[r2SCAN+rVV10] La3ZrAs4 in Cmmm, No. 65: shear modulus of elasticity = 50.9 GPa, Young's modulus E = 127 GPa, Poisson's ratio ν = 0.25, volumetric mass density = 6.30 g/cm³, bulk modulus of elasticity = 83.4 GPa, A_U = 1.0
[r2SCAN+U] Sr2LaMn2O7 in I4mm: shear modulus of elasticity = 84.6 GPa, Young's modulus E = 215 GPa, Poisson's ratio ν = 0.27, volumetric mass density = 5.92 g/cm³, bulk modulus of elasticity = 154 GPa, A_U = 0.04
[r2SCAN+U] ordered Sr0.5Ca0.5VO3 in Pmc21, No. 26: shear modulus of elasticity = 94.7 GPa, Young's modulus E = 241 GPa, Poisson's ratio ν = 0.27, volumetric mass density = 4.84 g/cm³, bulk modulus of elasticity = 178 GPa, A_U = 0.16
[r²SCAN] Zr2RhZn2In6 in P4/mmm, No. 123: shear modulus of elasticity = 50.2 GPa, Young's modulus E = 129 GPa, Poisson's ratio ν = 0.28, volumetric mass density = 8.22 g/cm³, bulk modulus of elasticity = 97.8 GPa, A_U = 0.04
[r²SCAN] Hf2MnPd in P4/mmm, No. 123: shear modulus of elasticity = 63.8 GPa, Young's modulus E = 170 GPa, Poisson's ratio ν = 0.33, volumetric mass density = 12.8 g/cm³, bulk modulus of elasticity = 170 GPa, A_U = 0.22
[r²SCAN] Zr6Ge2B in P-62m, No. 189: shear modulus of elasticity = 82.7 GPa, Young's modulus E = 205 GPa, Poisson's ratio ν = 0.24, volumetric mass density = 6.80 g/cm³, bulk modulus of elasticity = 130 GPa, A_U = 0.05
[r²SCAN] La3In2Sn in P-3m1: shear modulus of elasticity = 11.2 GPa, Young's modulus E = 31.4 GPa, Poisson's ratio ν = 0.40, volumetric mass density = 6.83 g/cm³, bulk modulus of elasticity = 51.8 GPa, A_U = 19
[r²SCAN] sulvanite-type Cu3NbS4: shear modulus of elasticity = 27.5 GPa, Young's modulus E = 68.1 GPa, Poisson's ratio ν = 0.24, volumetric mass density = 4.14 g/cm³, bulk modulus of elasticity = 43.1 GPa, A_U = 0.70
[r²SCAN] BaSrAg2Se2F2 in P4mm: shear modulus of elasticity = 25.8 GPa, Young's modulus E = 67.0 GPa, Poisson's ratio ν = 0.30, volumetric mass density = 6.19 g/cm³, bulk modulus of elasticity = 54.9 GPa, A_U = 0.48
[r2SCAN+rVV10] SnSe3 in P21/m, No. 11: shear modulus of elasticity = 15.5 GPa, Young's modulus E = 37.2 GPa, Poisson's ratio ν = 0.20, volumetric mass density = 5.42 g/cm³, bulk modulus of elasticity = 19.7 GPa, A_U = 2.5
[r2SCAN+U] CuFeO(PO4) in Pnma, No. 62: shear modulus of elasticity = 59.9 GPa, Young's modulus E = 159 GPa, Poisson's ratio ν = 0.33, volumetric mass density = 4.41 g/cm³, bulk modulus of elasticity = 146 GPa, A_U = 0.58
[r²SCAN] La2ZnSi3 in P-6m2, No. 187: shear modulus of elasticity = 56.9 GPa, Young's modulus E = 139 GPa, Poisson's ratio ν = 0.22, volumetric mass density = 5.39 g/cm³, bulk modulus of elasticity = 81.8 GPa, A_U = 0.09
[r2SCAN+rVV10] Zr3Bi2Sb in Cmcm, No. 63: shear modulus of elasticity = 59.4 GPa, Young's modulus E = 148 GPa, Poisson's ratio ν = 0.25, volumetric mass density = 9.20 g/cm³, bulk modulus of elasticity = 96.4 GPa, A_U = 0.60
[r²SCAN] TiCr2Mn3 in P4/mmm: shear modulus of elasticity = 65.1 GPa, Young's modulus E = 154 GPa, Poisson's ratio ν = 0.18, volumetric mass density = 6.17 g/cm³, bulk modulus of elasticity = 80.0 GPa, A_U = 0.57
[r²SCAN] Cu2AuZn3 in Cmmm, No. 65: shear modulus of elasticity = 36.2 GPa, Young's modulus E = 99.6 GPa, Poisson's ratio ν = 0.38, volumetric mass density = 10.6 g/cm³, bulk modulus of elasticity = 134 GPa, A_U = 4.9
[r²SCAN] Nb6VAl in Pm-3, No. 200: shear modulus of elasticity = 66.7 GPa, Young's modulus E = 177 GPa, Poisson's ratio ν = 0.32, volumetric mass density = 7.61 g/cm³, bulk modulus of elasticity = 168 GPa, A_U = 0.13
[r²SCAN] TaRhZn2 in P4mm, No. 99: shear modulus of elasticity = 70.4 GPa, Young's modulus E = 184 GPa, Poisson's ratio ν = 0.31, volumetric mass density = 11.7 g/cm³, bulk modulus of elasticity = 157 GPa, A_U = 1.0
[r²SCAN] EuTiO3 in Pm-3m: shear modulus of elasticity = 114 GPa, Young's modulus E = 287 GPa, Poisson's ratio ν = 0.26, volumetric mass density = 6.94 g/cm³, bulk modulus of elasticity = 196 GPa, A_U = 0.04; vs expt.: Young's modulus = 280 GPa (from the resonant ultrasound elastic moduli of Li et al.), density = 6.952 g/cm³ (perovskite type, X-ray cell volume), bulk modulus = 180.9 GPa (cubic perovskite, powder, 300 K, high-pressure x-ray diffraction)
[r²SCAN] Sc4Os7Ge6 in Im-3m, No. 229: shear modulus of elasticity = 91.0 GPa, Young's modulus E = 237 GPa, Poisson's ratio ν = 0.30, volumetric mass density = 12 g/cm³, bulk modulus of elasticity = 200 GPa, A_U = 0.11
[r2SCAN+U] Mn3V2Si3O12 in P-1, No. 2: shear modulus of elasticity = 63.0 GPa, Young's modulus E = 167 GPa, Poisson's ratio ν = 0.33, volumetric mass density = 4.34 g/cm³, bulk modulus of elasticity = 162 GPa, A_U = 0.05
[r²SCAN] BaRhNbO6 in C2: shear modulus of elasticity = 35.0 GPa, Young's modulus E = 91.2 GPa, Poisson's ratio ν = 0.30, volumetric mass density = 5.23 g/cm³, bulk modulus of elasticity = 71.4 GPa, A_U = 1.1
[r²SCAN] BaCa2Sn in Cmcm: shear modulus of elasticity = 12.9 GPa, Young's modulus E = 32.3 GPa, Poisson's ratio ν = 0.26, volumetric mass density = 3.49 g/cm³, bulk modulus of elasticity = 20.6 GPa, A_U = 3.0
[r²SCAN] RbC4N5 in P21/c: shear modulus of elasticity = 5.7 GPa, Young's modulus E = 15.0 GPa, Poisson's ratio ν = 0.31, volumetric mass density = 1.96 g/cm³, bulk modulus of elasticity = 10.4 GPa, A_U = 3.6
[r2SCAN+rVV10] AgScTe2 in P2/m, No. 10: shear modulus of elasticity = 17.2 GPa, Young's modulus E = 46.0 GPa, Poisson's ratio ν = 0.33, volumetric mass density = 5.93 g/cm³, bulk modulus of elasticity = 45.4 GPa, A_U = 0.84